Benchmark for C8H7CuIN3 (P-1)

Volume: calculated: r²SCAN+rVV10 11.11 Å³/atom | experiment: 11.83 Å³/atom (298 K, diffraction)